Computed values

Crystal	Space group	observed	Functional	Result
Bi<sub>3</sub>Ag	Cmcm	-	rev-vdW-DF2	magnetic moment per atom 0.00 μB per atom
GaCuSeS	I2<sub>1</sub>2<sub>1</sub>2<sub>1</sub>	GaCuSeS (I-42d): band gap 2.08 eV (experimental value quoted from Samanta)	r2SCANh	calculated band gap 1.66 eV